compound  symmetry  case  method  remark  result  experiment
CoCu  Fd-3m  -  PET-OMat-S (machine-learned potential)  -  average volume per atom 11.3 Å3/atom  -
cubic barium stannate  Pm-3m  -  DFT-r2SCAN  doubtful: two programs disagree under PBEsol  bulk modulus K 158 GPa  bulk modulus = 176 GPa (cubic perovskite, powder, 300 K, high-pressure synchrotron x-ray diffraction)
potassium tetrachloropalladate(II)  P4/mmm  -  DFT-PBEsol  without LO-TO splitting  highest optical phonon frequency at Γ 336 cm⁻¹  highest zone-centre phonon = 332 cm⁻¹ (powder, far-infrared spectrum)
ZnSnS2  -  sheet  DFT-HSE06  -  computed E_gap 2.39 eV  -
CuPt-ordered AsIn2Sb  R3m  +1.2% shear strain between [1-100] and [11-20]  DFT (LDA)  -  computed E_gap 0.00 eV  InAs0.50Sb0.50 (alloy, zinc blende, F-43m): band gap = 0.11 eV (film, 5 K, magneto-infrared transmission)
Au9InSn2  P2  -  DFT-PBEsol  -  average volume per atom 18.3 Å3/atom  -
Hg6Pb2SSeTe6  R3m  on the lattice of Cd2Hg6SeSTe6  DFT-PBEsol  -  computed minimum vertical band gap 0.664 eV  -
SSe3TeZn5  Imm2  -  RPBE  -  average volume per atom 25.9 Å3/atom  -